First-principles data

1. tetragonal VFePt$_{2}$ (space group P4/mmm): PET-OMat-S (machine-learned potential) C44 120.8 GPa, Poisson's ratio (Hill) 0.182, longitudinal sound speed in the polycrystalline material 4.294 km/s, polycrystalline transverse sound velocity 2.677 km/s, Debye temperature from elastic constants 364.8 K
2. monoclinic Sr$_{2}$AlInSn$_{3}$ (space group Cm), SL with (m, n) = (1, 1): r2SCAN ΔH$_{f}$ -0.4 eV/atom
3. tetragonal Co$_{2}$Ag (space group I4/mmm): RPA@PBEsol (remark: doubtful: it includes the strain energy of another functional's geometry) ΔH$_{f}$ 0.3 eV/atom
4. orthorhombic Ir$_{2}$Co$_{3}$Ni$_{3}$ (space group Pmn2$_{1}$), SL with (m, n) = (2, 2): HSE12s density of electronic states g(E) within roughly 0.4 eV on either side of the Fermi level 0.269 states/eV per atom, degree of spin polarisation around E$_{F}$ 7.23 %, largest local spin magnetic moment μ$_{spin}$ 2.391 Bohr magnetons
5. tetragonal Fe$_{2}$Pt$_{3}$Co (space group P4/mmm): PBEsol+DMFT maximum dynamically screened moment of a d shell in the paramagnetic state 2.666 Bohr magnetons, largest instantaneous d-electron local moment 2.873 Bohr magnetons
6. cubic LiCo$_{2}$Si (space group Fm-3m): HSE12s calculated band-gap energy 0.0 eV
7. hexagonal MoP (space group P-6m2): SCAN atomic volume 14 Å³ per atom [experiment: volume = 14.35 Å³/atom (diffraction)]
8. FeCoNi2 (space group P4/mmm): PBEsol+DMFT maximum dynamically screened moment of a d shell in the paramagnetic state 2.297 Bohr magnetons, largest instantaneous d-electron local moment 2.611 Bohr magnetons
9. Mo3W3Si2 (space group R-3), 2 + 2 superlattice: PBEsol atomic volume 15 Å³ per atom
10. hexagonal ordered Zr$_{0.5}$Ti$_{0.5}$Te (space group P-6m2), SL with (m, n) = (1, 1): PET-MAD-S 1.6 (machine-learned potential) B$_{0}$ 92 GPa
11. tetragonal CrFeNi$_{8}$ (space group P4/m), SL with (m, n) = (1, 1): PBEsol+DMFT maximum dynamically screened moment of a d shell in the paramagnetic state 2.394 Bohr magnetons, largest instantaneous d-electron local moment 3.013 Bohr magnetons
12. monoclinic SbAs$_{5}$ (space group Cm): RPA@r2SCAN (remark: doubtful: it includes the strain energy of another functional's geometry) ΔH$_{f}$ 0.0 eV/atom
13. tetragonal ordered Zn$_{0.5}$Cd$_{0.5}$S$_{0.5}$Se$_{0.25}$Te$_{0.25}$ (space group P-4), SL with (m, n) = (2, 2): revTPSS calculated band-gap energy 1.2 eV
14. orthorhombic Co$_{2}$NiCuAl$_{2}$In$_{2}$ (space group Pmm2), SL with (m, n) = (1, 1): HSE06 (remark: doubtful) ΔH$_{f}$ -0.2 eV/atom
15. orthorhombic VWC$_{2}$ (space group Imm2): PBEsol density of electronic states g(E) within roughly 0.4 eV on either side of the Fermi level 0.661 states/eV per atom
16. rhombohedral CrO$_{2}$ (space group R3m): rev-vdW-DF2 median of the optical transition energies 2.606 eV